DFT results

SevenNet-l3i5 (machine-learned potential) run on Cs5AuO2Te [P4/mmm], +1.5% uniaxial strain along [001] finished: volume = 40.7 Å³/atom
r2SCAN meta-GGA run on Na4CuCl5 [R3m] finished: hole mass (harmonic mean over directions) = 1.962 m_e
PET-OMAD-S (machine-learned potential) run on YZnPb2 [P4/nmm, #129] finished: elastic constant C44 = 26.42 GPa, Poisson's ratio (Hill average) = 0.297, longitudinal speed of sound in a polycrystal = 3.011 km/s, transverse speed of sound in a polycrystal = 1.618 km/s, elastic Debye temperature = 186.0 K
r2SCAN meta-GGA run on Co2InGe [Fm-3m, #225] finished: volume = 13.6 Å³/atom
PBEsol+D3 run on boron monoselenide [R-3m, #166], at 1 GPa finished: electron effective mass = 0.33 m_e
DFT (PBEsol) run on AlYCu2 [Fm-3m], on the lattice of AlYAg2 finished: density of states within about 0.2 eV of the Fermi level = 0.454 states/eV per atom, mean Fermi velocity = 6.010 10⁵ m/s, elastic constant C11 = 74.86 GPa, elastic constant C12 = 31.23 GPa, elastic constant C44 = -28.95 GPa
DFT (PBEsol) run on Sr4Ti4O11 [Amm2, #38] finished: density of states within about 0.4 eV of the Fermi level = 0.284 states/eV per atom, spin polarisation near the Fermi level = 11.34 %, largest spin moment on one atom = 0.290 μB
r2SCAN meta-GGA run on Pd3IrGe4 [C2/m, #12], using the Co3IrGe4 cell parameters finished: density of states within about 0.2 eV of the Fermi level = 0.300 states/eV per atom
r2SCAN meta-GGA run on CaAgSb [Pnma] finished: median energy of the optical transitions = 2.921 eV
DFT (PBEsol) run on MnWP2 [P63/mmc, #194] finished: formation energy = -0.58 eV/atom
r2SCAN meta-GGA run on Ba2PtNiSb2 [P-6m2, #187] finished: transverse speed of sound in a polycrystal = 1.872 km/s, elastic Debye temperature = 202.4 K
DFT (PBEsol) run on BaCoNi3O8 [R-3m, #166], using the CaCoNi3O8 cell parameters finished: density of states within about 0.4 eV of the Fermi level = 0.560 states/eV per atom, spin polarisation near the Fermi level = 34.59 %, shear modulus (Hill average) = 44.26 GPa, Young's modulus (Hill average) = 121.9 GPa, elastic constant C11 = 297.6 GPa, elastic constant C12 = 147.7 GPa
SevenNet-l3i5 (machine-learned potential) run on Ga5N3P2 [R3m] finished: lowest optical phonon at the zone centre (negative if imaginary) = 55.64 cm⁻¹
r2SCAN meta-GGA run on zinc-blende CdS [F-43m] finished: hole mass (harmonic mean over directions) = 0.349 m_e, shear modulus (Hill average) = 17.18 GPa, Young's modulus (Hill average) = 47.09 GPa, Poisson's ratio (Hill average) = 0.370, longitudinal speed of sound in a polycrystal = 4.211 km/s, transverse speed of sound in a polycrystal = 1.911 km/s [experiment: CdS (P63mc): Young's modulus = 45 GPa, longitudinal speed of sound = 4.47 km/s, transverse speed of sound = 1.8 km/s (300 K); CdS (hexagonal, P63mc): shear modulus = 15 GPa (polycrystal, 293 K), Poisson's ratio = 0.38 (293 K, polycrystal average from single-crystal data); CdS (wurtzite, P63mc): hole mass = 0.8 m_e]
r2SCAN+rVV10 run on TiNi4Zn2Ge [P4/mmm, #123], P4/mmm ordering, 33% unlike pairs finished: density of states within about 0.4 eV of the Fermi level = 0.631 states/eV per atom, energy relative to the P4/mmm order with 100% unlike pairs = -47.47 meV/atom
PET-MAD-S 1.6 (machine-learned potential) run on CSi4 [Imm2, #44], +3% biaxial strain parallel to (001) finished: volume = 16.1 Å³/atom
PET-OMat-S (machine-learned potential) run on Al3CoNi [P3m1, #156], using the Al3NiPt cell parameters finished: shear modulus (Hill average) = 61.87 GPa, Young's modulus (Hill average) = 150.1 GPa, elastic constant C11 = 165.6 GPa, elastic constant C12 = 52.58 GPa, elastic constant C13 = 40.75 GPa, elastic constant C33 = 184.4 GPa
HSE06 hybrid DFT run on TiSn3S7Te [P3m1, #156] finished: density of states within about 0.4 eV of the Fermi level = 0.169 states/eV per atom
DFT-LDA run on C3H6N8 [P-1, #2], at 0.5 GPa finished: volume = 7.5 Å³/atom [experiment: C3H6N8 (P-1) at ambient pressure: volume = 8.57 Å³/atom (150 K, diffraction)]
r2SCAN meta-GGA run on Fe4CoBi4 [I4/m] finished: magnetic moment = 1.38 μB/atom
DFT (PBEsol) run on Nb4CrFe3 [P4/mmm, #123] finished: density of states within about 0.2 eV of the Fermi level = 0.851 states/eV per atom, spin polarisation near the Fermi level = 47.06 %, largest spin moment on one atom = 1.179 μB
SCAN run on SrBi2PbO6 [R3, #146] finished: volume = 16.2 Å³/atom
optPBE-vdW run on CsCdInCl6 [P312, #149] finished: elastic constant C33 = 16.07 GPa, elastic constant C44 = 7.87 GPa, Poisson's ratio (Hill average) = 0.348, longitudinal speed of sound in a polycrystal = 2.861 km/s, transverse speed of sound in a polycrystal = 1.383 km/s, elastic Debye temperature = 142.9 K
DFT (PBEsol) run on Si3GeC6 [Cm, #8], uniaxially strained by -1.2% along [100] finished: median energy of the optical transitions = 6.777 eV, energy relative to the unstrained cell = 2.480 meV/atom, uniaxial stress, positive in tension = -6.697 GPa
HLE17 run on PbCd3SeTe3 [Pmm2, #25], under biaxial strain of +1% in the (001) plane, other dimensions fixed finished: calculated smallest direct gap = 2.036 eV
SCAN0 run on MgHg2ZnTe4 [R3m, #160] finished: calculated band gap = 1.59 eV
HSE06 hybrid DFT run on BiZnSbO [P4/nmm], on the lattice of YZnSbO finished: calculated band gap = 0.00 eV
SevenNet-l3i5 (machine-learned potential) run on Cu2InAlO4 [P2/m, #10], -1% biaxial strain parallel to (100) finished: energy relative to the unstrained cell = 1.649 meV/atom, mean in-plane stress, positive in tension = -2.156 GPa
BEEF-vdW run on BaScRhO6 [P312, #149] finished: magnetic moment = 0.22 μB/atom
HSE06 hybrid DFT run on Li2TlAsI6 [R-3, #148] finished: electron effective mass = 0.52 m_e
DFT (PBEsol) run on Pd2Cu7Sn3 [Imm2, #44], using the Ni2Cu7Sn3 cell parameters finished: density of states within about 0.4 eV of the Fermi level = 0.302 states/eV per atom
EAM (force field) run on Ti3Co4 [I4/mmm, #139] finished: lowest optical phonon at the zone centre (negative if imaginary) = 102.9 cm⁻¹